| formula | symmetry | case | theory | remark | result | expt. |
|---|---|---|---|---|---|---|
| Y<sub>4</sub>SeS<sub>2</sub> | R-3m, no. 166 | (10-11) slab, d<sub>slab</sub> = 16.6 Å | r2SCAN | - | computed band gap 0.00 eV | - |
| CsNa<sub>2</sub>P | Pmmn, no. 59 | neutral P monovacancy (V<sub>P</sub>), 32 atoms/cell | LDA | - | computed widest gap near the Fermi level 0.326 eV; computed gap between filled and empty levels 0.000 eV | - |
| Ta<sub>3</sub>Nb<sub>4</sub>N<sub>7</sub> | P3m1, no. 156 | - | r2SCAN | - | lattice constant a 2.946 Å; lattice constant c 20.16 Å | - |
| CuAuSn | I4/mmm, no. 139 | Li-for-Cu substitution (Li<sub>Cu</sub>), 1 of 10 replaced | HSE06 | - | substitution energy -0.85 eV | - |
| MgHf<sub>2</sub>O<sub>5</sub> | Cmcm, no. 63 | - | HSE06+BSE | - | binding energy of the lowest direct exciton 0.714 eV; refractive index at 589 nm with excitons 1.957 | - |
| Au<sub>3</sub>Ag<sub>7</sub> | C2/m, no. 12 | - | v2-sregTM | doubtful | density of states within about 0.2 eV of the Fermi level 0.219 states/eV per atom | - |
| HfAuCu4 | F-43m | neutral Cu vacancy, 24-atom cell, from the pure elements | optB86b-vdW | doubtful: it includes the strain energy of another functional's geometry | formation energy 0.90 eV | - |
| Se<sub>2</sub>S | P1, no. 1 | neutral Se monovacancy (V<sub>Se</sub>) (site 2 of 4), 36-atom supercell, S-rich conditions | HSE06+D3(BJ) | doubtful: it includes the strain energy of another functional's geometry | formation energy 0.69 eV | - |
| Hg3Zn2Te5 | C2 | Ga substituting for Hg (site 2 of 2), 1 in 9 | LDA | doubtful: it includes the strain energy of another functional's geometry | substitution energy 0.41 eV | - |
| Au8AgIn2 | Immm | - | PET-MAD-S 1.6 (machine-learned potential) | - | bulk modulus 98 GPa | - |
| Be12Pd | I4/mmm | - | r2SCAN+rVV10 | - | density of states within about 0.4 eV of the Fermi level 0.151 states/eV per atom | - |
| Cs2InCrI2Cl4 | I4/mmm | - | r2SCAN | - | volume 35.1 Å³ per atom | - |
| matlockite-type BaFI | P4/nmm, no. 129 | - | PBEsol | - | formation energy -3.02 eV per atom | - |
| Ni<sub>2</sub>Al<sub>2</sub>Se<sub>5</sub> | P-3m1, no. 164 | two-dimensional structure, number of layers: 2 | rVV10 | not the ground state; doubtful | density of states within about 0.2 eV of the Fermi level 0.462 states/eV per atom | - |
| Sr<sub>2</sub>IrO<sub>4</sub> | I4/mmm, no. 139 | - | SevenNet-l3i5 (machine-learned potential) | - | volume 14.3 Å³ per atom | Sr2IrO4 (I41/acd): volume 13.89 Å³/atom (diffraction) |
| Na<sub>4</sub>RuH<sub>6</sub> | R-3c, no. 167 | Ir-for-Ru substitution (Ir<sub>Ru</sub>), 1 of 4 replaced | PET-OMat-S (machine-learned potential) | - | substitution energy -0.51 eV | - |